Computed values

DFT-LDA run on rhombohedral GaBiSe₂Te in R3m finished: ΔEf = -0.3 eV/atom
DFT-LDA run on Na2MgCd in P63/mmc, +1.5% uniaxial strain along [1-100] finished: near-Fermi-level density of states (DOS, window half-width ≈ 0.2 eV) = 0.500 states/eV per atom, elastic strain energy = 0.469 meV/atom, stress along the uniaxial loading direction (positive for tension) = 0.395 GPa
DFT (PBEsol) run on cubic trizirconium tetranitride in Fd3̄m finished: lowest zone-centre optic mode frequency (negative when imaginary) = 79.64 cm^-1, optical anisotropy Δn (ne − no) = 0.000
r2SCAN meta-GGA run on tetragonal TiZrBa₂O₆ in P4/mmm, P4/mmm before relaxation finished: atomic volume = 14 Å³ per atom
WC run on rhombohedral Pb₂SeTe in R3̄m, +1% (0001) biaxial strain, out-of-plane dimension fixed finished: calculated VBM–CBM gap = 0.6 eV; vs experiment: unstrained PbSe0.5Te0.5 (alloy, Fm-3m): band gap = 0.3 eV (300 K, optical gap)
AM05 run on V5B2Si in I4/mcm, -1% biaxial strain in the (001) plane finished: near-Fermi-level density of states (DOS, window half-width ≈ 0.4 eV) = 0.452 states/eV per atom, elastic strain energy = 3.786 meV/atom, direction-averaged in-plane stress σip (positive for tension) = -5.742 GPa
PET-OMat-S (machine-learned potential) run on trigonal GaInN₂ in P3m1, (0001) in-plane biaxial strain of +2% (remark: without LO-TO splitting) finished: maximum zone-center phonon frequency (no LO-TO splitting) = 600 cm^-1
DFT (PBE) run on tetragonal MoVSr₃O₇ in I4mm finished: atomic volume = 13 Å³ per atom
HSE06@PBE run on NaAsF4 in R-3m, on the lattice of NaSbF4 finished: calculated direct band gap = 5.220 eV
DFT-LDA run on hexagonal Ge₂SiC in P6̄m2 finished: atomic volume = 19 Å³ per atom
DFT (PBEsol) run on cubic MgMn in Pm3̄m (remark: not the ground state) finished: net spin moment = 1.6 μB/atom
DFT (PBEsol) run on cubic Ga₃Mg in Pm3̄m finished: near-Fermi-level density of states (DOS, window half-width ≈ 0.2 eV) = 0.347 states/eV per atom, average Fermi velocity = 12.94 10⁵ m/s
DFT-LDA run on rhombohedral Fe₂BiTiO₆ in R3, pressure: 6 GPa (remark: not the ground state) finished: net spin moment = 0.8 μB/atom
DFT (PBE) run on δ-tungsten mononitride finished: incompressibility = 376 GPa; vs experiment: bulk modulus = 342 GPa (powder, hydrostatic volume compression)
PET-OMAD-S (machine-learned potential) run on orthorhombic Pd₃Cs₂Se₄ in Fddd finished: atomic volume = 28 Å³ per atom
DFT (PBEsol) run on rhombohedral AlHf₅SiC₃ in R3m finished: atomic volume = 15 Å³ per atom